Al5 Mo1 (space group P-62m) / HISS / volume 15 Å³/atom; vs experiment: Al5 Mo1 (R-3c): volume = 15.47 Å³/atom (diffraction)
As1 Au1 Te4 (space group C2/m), +0.75% [100] uniaxial strain / WC / volume 27 Å³/atom
Mo2 Pt1 Ti3 (space group P4/mmm) / HISS / volume 15 Å³/atom
Cd1 Ga4 P4 Se1 (space group R3m) / r2SCAN+SOC / volume 22 Å³/atom
GeSi5C5Sn (space group P3m1), at 5 GPa / GFN1-xTB (tight binding) / volume 13 Å³/atom
Al1 As1 S1 Si1 (space group P3m1) / r2SCAN+D3(BJ) / volume 22 Å³/atom
η-Mn3N2 (space group I4/mmm), -1.6% [001] uniaxial strain / r2SCAN meta-GGA / volume 10 Å³/atom
InTaO4 (space group Cmmm), +4.5% biaxial strain in the (001) plane / HSE06 hybrid DFT / volume 13 Å³/atom; vs experiment: unstrained InTaO4 (P2/c): volume = 11.98 Å³/atom (diffraction)
Cu3 In2 K1 P2 (space group R-3m) / r2SCAN+rVV10 / volume 20 Å³/atom
Fe2 Si1 Ti1 (space group Fm-3m) / DFT-LDA / volume 11 Å³/atom
Al2 In3 P2 Sb3 (space group R3m) / r2SCAN+SOC / volume 29 Å³/atom
Ca1 N4 Sn2 Sr1 (space group P4mm) / HSE06 hybrid DFT / volume 16 Å³/atom